First-principles data

Q: What does SevenNet-l3i5 (machine-learned potential) give for Hf3Ti5N8 (Pmmm)?
A: The cell volume per atom is 10.5 A^3/atom.

Q: What does r2SCAN give for GaBSb2 (No. 160)?
A: The cell volume per atom is 23.4 A^3/atom.

Q: What does PBEsol give for Ga3AsSb2 (No. 119) (-1.5% biaxial strain in the (001) plane)?
A: The cell volume per atom is 26.1 A^3/atom.

Q: What does r2SCAN give for Ti3MoSi4 (No. 47) (-0.75% biaxial strain in the (010) plane)?
A: The cell volume per atom is 14.3 A^3/atom.

In experiments on ScRu (Pm-3m), the volume is 16.43 Å³/atom (diffraction).
Task: estimate the r2SCAN result for B2 ScRu.
Answer: cell volume per atom 16.3 A^3/atom

Task: estimate the PBE+D3(BJ) result for InBNAs (No. 8).
Answer: cell volume per atom 17.1 A^3/atom

In the lab, unstrained InP (F-43m) shows a volume of 25.03 Å³/atom (diffraction).
Q: What does PBE+D3(BJ) give for InP (+2% uniaxial strain along [111])?
A: The cell volume per atom is 26.1 A^3/atom.

Q: What does MACE-MPA-0+D3(BJ) (machine-learned potential) give for K6OBr4 (R-3c)?
A: The cell volume per atom is 32.3 A^3/atom.

Task: estimate the PBE result for GeSi11 (No. 115) (+1.2% biaxial strain in the (001) plane).
Answer: cell volume per atom 21.0 A^3/atom

Task: estimate the PBE result for TiTaCoAl5 (P4/mmm).
Answer: cell volume per atom 15.2 A^3/atom

Experiment gives unstrained SiC (R3m) a volume of 10.36 Å³/atom (diffraction).
Q: What does GFN1-xTB (tight binding) give for SiC (No. 119) (+1% biaxial strain in the (001) plane)?
A: The cell volume per atom is 11.6 A^3/atom.

As measured, LaScO3 (Pnma) at ambient pressure has a volume of 13.31 Å³/atom (diffraction).
Q: What does WC give for LaScO3 (No. 156) (at 1.5 GPa)?
A: The cell volume per atom is 13.4 A^3/atom.

Task: estimate the PBEsol result for Cr3Fe3Ge2 (No. 38).
Answer: cell volume per atom 11.6 A^3/atom

Q: What does PBE give for TaNb3O8 (C2/m)?
A: The cell volume per atom is 12.0 A^3/atom.

Q: What does PBE give for InAl2N3 (No. 156)?
A: The cell volume per atom is 12.4 A^3/atom.

Task: estimate the PBEsol result for PtNi3Si4 (No. 38).
Answer: cell volume per atom 12.1 A^3/atom

Q: What does PBE give for ordered Sn1.5Ge0.5C (No. 119) (-1% uniaxial strain along [110])?
A: The cell volume per atom is 20.8 A^3/atom.

Experiment gives LiTaO3 (R3c) a volume of 10.56 Å³/atom (diffraction).
Task: estimate the PBE result for LiTaO3 (No. 167).
Answer: cell volume per atom 10.9 A^3/atom

Q: What does PET-OMat-S (machine-learned potential) give for MnZnS2 (No. 8) (+1.5% biaxial strain in the (010) plane)?
A: The cell volume per atom is 21.5 A^3/atom.

Q: What does MACE-MPA-0+D3(BJ) (machine-learned potential) give for Ca2OI2 (No. 65)?
A: The cell volume per atom is 25.8 A^3/atom.

Task: estimate the PET-OMat-S (machine-learned potential) result for CoNiGeSi (No. 25) (+1.2% biaxial strain in the (010) plane) (remark: doubtful: it relaxed to a cell whose proportions differ from the given one's by over 8%).
Answer: cell volume per atom 12.3 A^3/atom

Task: estimate the PBE result for Ga5AlP6 (No. 8).
Answer: cell volume per atom 21.3 A^3/atom

Q: What does AM05 give for CaCdAsI (No. 25) (at 1 GPa)?
A: The cell volume per atom is 36.6 A^3/atom.

In experiments on unstrained SiSe2 (Ibam), the volume is 28.25 Å³/atom (diffraction).
Q: What does PET-OMAD-S (machine-learned potential) give for SiSe2 (No. 5) (+2% biaxial strain in the (001) plane)?
A: The cell volume per atom is 31.5 A^3/atom.